[DFT (r2SCAN)] gallium aluminum oxide GaAlO3 (R32, rhombohedral), neutral Ga monovacancy (V(Ga)), 40-site supercell, all Δμ = 0 relative to the elemental phases: formation enthalpy = 9.44 eV
[DFT (PBE)] delta-Al3Pd2, (0001) facet, 20.9 Å slab: work function φ = 4.23 eV
[DFT (r2SCAN)] CuPt-ordered AsIn2Sb, (11-20) facet, 4.5 Å slab: electron affinity χ = 3.67 eV
[r2SCAN+D3(BJ)] GaIn5Se3Te3 (Cm, monoclinic): hole effective mass (harmonic mean over directions) = 0.213 m_e
[rev-vdW-DF2] orthorhombic germanium monosulfide, free-standing 2D crystal, 1L: hole effective mass (harmonic mean over directions) = 0.327 m_e
[MACE-MPA-0 (machine-learned potential)] Pb4Se3SnTe2 (R3m, rhombohedral): bulk modulus B = 41 GPa
[DFT (PBEsol)] zinc-blende BP (F-43m) (remark: doubtful): ε(0) = 9.5; vs expt.: static permittivity = 11 (cubic, 298 K)
[DFT (PBEsol)] ε-FeSi (P213): calculated ε(lowest unoccupied) − ε(highest occupied) = 0.139 eV
[DFT-LDA] tungsten sulfoselenide (C2/m, monoclinic): calculated bandgap energy = 0.81 eV; vs expt.: WSeS (P3m1): optical gap = 1.89 eV (film, 1 layer, 4 K, reflectance contrast and photoluminescence)
[PBE0@PBE] cubic BaSnO3 (Pm-3m): calculated bandgap energy = 3.31 eV; vs expt.: band gap = 3.0 eV (perovskite, approximate)
[DFT (PBEsol)] AsMnO3 (R3m, rhombohedral), (11-20) facet, 5.5 Å slab: magnetization M = 0.80 μ_B/atom
[DFT (PBEsol)] tantalum niobium carbide Ta5NbC3 (Cm, monoclinic) (remark: doubtful: it includes the strain energy of another functional's geometry): heat of formation = -0.60 eV per atom
[RPBE] LiCu3 intermetallic (Fmmm, orthorhombic), neutral Cu monovacancy (V(Cu)) (site 1 of 2), -0.5% biaxial (110) strain, 32-atom supercell, Cu-rich conditions: formation enthalpy = 1.03 eV
[DFT (r2SCAN)] CoAg intermetallic (R-3m, rhombohedral), substitutional Mg impurity at the Ag site (Mg(Ag)), 1 of 16 replaced (remark: doubtful: it includes the strain energy of another functional's geometry): substitutional energy = -1.00 eV
[DFT (PBEsol)] β-silicon nitride (P63/m, hexagonal), substitutional In impurity at the Si site (In(Si)), 1 of 12 replaced (remark: doubtful: the moment doesn't fit the electron count, so bands are partly filled on this k-mesh): total magnetic moment per cell = 0.666 Bohr magnetons, max. atomic spin moment m_s = 0.135 Bohr magnetons
[DFT (PBEsol)] Hf3NbN4 (Pm-3m), S substituting for N (next to 6 Hf), 1 in 16: cell parameter a = 4.507 Å, average distance from the dopant site to its 6 nearest neighbors = 2.393 Å, per-atom volume change ΔV/V_0 = 2.970 %